CaLa2HfO6 (space group R-3) was studied in DFT (r2SCAN), where its calculated direct band gap equals 5.026 eV. X2-scandium oxyorthosilicate (-0.75% equibiaxial strain in (001)) was studied in DFT (r2SCAN), where its calculated direct band gap equals 5.133 eV. Within hybrid DFT (HSE06), Hg2Cd4S3Se3 (space group P3m1) is found to have a calculated direct band gap of 0.973 eV. Within hybrid DFT (HSE06), Cu3POSe3 (space group Cm) is found to have a calculated direct band gap of 1.560 eV. mercury tungstate (space group C2/c) was studied in hybrid DFT (HSE06), where its calculated direct band gap equals 4.178 eV. C10H4N2S2 (space group P-1) (under 2 GPa) was studied in HSE06+D3(BJ), where its calculated direct band gap equals 2.734 eV and its directionally averaged hole effective mass (harmonic mean) equals 1.407 mₑ. Si2H6Zn (space group P21/c) was studied in revM06, where its calculated direct band gap equals 5.131 eV. monoclinic magnesium tungstate was studied in DFT (PBEsol), where its calculated direct band gap equals 3.414 eV. When it is measured, the band gap is 4.95 eV (77 K, excitation threshold of thermally stimulated luminescence). Within revTPSS, magnesium sesquicarbide (space group Pnnm) is found to have a calculated direct band gap of 2.663 eV. Within HSE06+D3, PbH3Br (space group Cmc21) is found to have a calculated direct band gap of 4.423 eV and a directionally averaged hole effective mass (harmonic mean) of 1.250 mₑ. Ba2Ni3O8 (space group C2/m) was studied in B3PW91, where its calculated direct band gap equals 2.668 eV. K4Li2AlGaP4 (space group I222) (under 2 GPa) was studied in hybrid DFT (HSE06), where its calculated direct band gap equals 2.779 eV.